## Ga3AlN3P [Imm2], Cm atomic arrangement with 42% mixed pairs
MACE-MPA-0+D3(BJ) (machine-learned potential) results
V/N: 13.1 Å³ per atom

## CTe2 [P41212], at a pressure of 2 GPa
DFT-LDA results
remark: doubtful: it includes the strain energy of another functional's geometry
ΔH relative to P42/mnm: -361.4 meV atom⁻¹

## Ti3VCrN5 [R3m]
DFT (PBEsol) results
a: 2.954 Å
c-axis lattice parameter: 35.45 Å
crystallographic density D_x: 5.887 g/cm3
average nearest-neighbor distance: 2.065 Å
min. Ti–1NN distance: 2.083 Å
distance from titanium to the furthest atom in its first coordination sphere: 2.102 Å

## LaCd2SiN [Cmcm]
revTPSS results
calculated band-gap energy: 0.00 eV

## TaMnPd6 [P4/mmm], at a pressure of 15 GPa
DFT (PBEsol) results
relative volume variation: -6.078 %

## Sc2Pd11AuIn2 [I4/mmm]
PET-OMat-S (machine-learned potential) results
single-crystal elastic constant C44: 74.14 GPa
Hill-averaged Poisson ratio: 0.338
longitudinal sound velocity v_l (polycrystalline): 4.404 km/s
speed of sound (shear waves, polycrystal): 2.179 km/s
Debye temperature from elastic wave velocities: 286.5 K

## SrNbO3 [P63mc], at 15 GPa
DFT (PBEsol) results
remark: doubtful: the k-mesh, or the interpolation on it, may be too coarse
near-Fermi-level density of states (DOS, window half-width ≈ 0.2 eV): 0.135 states/eV per atom

## GeIBr2 [C2/m], at a pressure of 3 GPa
rev-vdW-DF2 results
hole effective mass (harmonic mean over directions): 1.085 m0

## C6H6In2F2O4 [P-1], at 1 GPa
r2SCAN+D3(BJ)-ATM results
V/N: 10.3 Å³ per atom

## Ru2AgCu5 [P3m1]
DFT-LDA results
remark: doubtful: it includes the strain energy of another functional's geometry
ΔE_f: 0.26 eV per atom

## cubic BaFeO3, +2.4% axial strain in the [111] direction
PET-OMat-S (machine-learned potential) results
V/N: 13.3 Å³ per atom
measured: unstrained BaFeO3 (R3m): volume = 13.08 Å³/atom (293 K, diffraction)

## CsAgCdS2 [P2/c]
PET-OMAD-S (machine-learned potential) results
remark: without LO-TO splitting
maximum zone-center phonon frequency (no LO-TO splitting): 328 cm⁻¹

## HfSn2NbS8 [C2/m]
rMS-RPBEl results
near-Fermi-level density of states (DOS, window half-width ≈ 0.4 eV): 0.276 states/eV per atom

## NaHS [Pmc21]
TASK results
effective mass of electrons: 0.63 m0

## Ni2AuAl4 [R-3m]
MACE-MPA-0 (machine-learned potential) results
bulk modulus K: 102 GPa

## Mn2PtCu8 [C2/m]
PET-OMat-S (machine-learned potential) results
remark: not the ground state
ΔE_f: 0.01 eV per atom

## ReF6 [R-3]
r2SCAN+D3(BJ) results
near-Fermi-level density of states (DOS, window half-width ≈ 0.2 eV): 0.772 states/eV per atom
spin polarization ratio near the Fermi energy: 100 %
maximum atom-resolved spin moment: 0.555 μB

## HfH2S2 [C2/m], on the lattice of HfH2Se2
r2SCAN+D3(BJ) results
VRH shear modulus G: 12.57 GPa
Young's modulus E in the Hill approximation: 28.27 GPa

## Rb2NiBr5 [I4mm]
DFT-LDA results
net spin moment: 0.12 μB per atom

## LaScRu2O6 [R3]
DFT (PBEsol) results
near-Fermi-level density of states (DOS, window half-width ≈ 0.2 eV): 0.532 states/eV per atom
spin polarization ratio near the Fermi energy: -70.08 %
maximum atom-resolved spin moment: 0.861 μB

## Ca2Co3Zn [R-3m]
SevenNet-0 (machine-learned potential) results
VRH shear modulus G: 23.34 GPa
Young's modulus E in the Hill approximation: 63.29 GPa
single-crystal elastic constant C11: 122.2 GPa
single-crystal elastic constant C12: 65.43 GPa
single-crystal elastic constant C13: 50.23 GPa
single-crystal elastic constant C33: 94.53 GPa

## Ti2SiMoC4 [P3m1]
OFR2 results
near-Fermi-level density of states (DOS, window half-width ≈ 0.4 eV): 0.392 states/eV per atom

## K3SeO4F [I4/mcm]
DFT (PBEsol) results
ΔE_f: -1.73 eV per atom

## Ag2AuCu5 [Amm2]
EAM (force field) results
V/N: 14.2 Å³ per atom

## Pd6CuAuIn2 [P-1]
HSEsol+SOC results
near-Fermi-level density of states (DOS, window half-width ≈ 0.4 eV): 0.282 states/eV per atom

## MnFe3Ni8 [Fmmm], +4.5% shear strain between [001] and [010]
EV93 results
net spin moment: 1.38 μB per atom

## Hg4ZnSeTe4 [R3m], +0.5% axial strain in the [0001] direction
DFT (r2SCAN) results
average Poisson strain: -0.147 %

## FeRu3 [I4/mmm]
DFT-LDA results
remark: not the ground state
near-Fermi-level density of states (DOS, window half-width ≈ 0.2 eV): 1.329 states/eV per atom
⟨v_F⟩: 4.403 10⁵ m/s
spin polarization ratio near the Fermi energy: -7.27 %
maximum atom-resolved spin moment: 0.769 μB

## Cd2CuC10N4O8H14Cl4 [P-1]
PBEsol+SOC results
maximum atom-resolved spin moment: 0.593 μB
largest orbital moment magnitude on any atom: 0.066 μB

## Ag3LaGa2O6 [C2/m], +2% uniaxial strain along [100]
hybrid DFT (HSE06) results
V/N: 14.2 Å³ per atom

## Ba2Y2S5 [Ima2]
hybrid DFT (HSE06) results
calculated direct gap E_g,dir: 2.900 eV

## rock-salt ScSe [Fm-3m]
SevenNet-0 (machine-learned potential) results
V/N: 20.6 Å³ per atom
measured: volume = 20.09 Å³/atom (diffraction)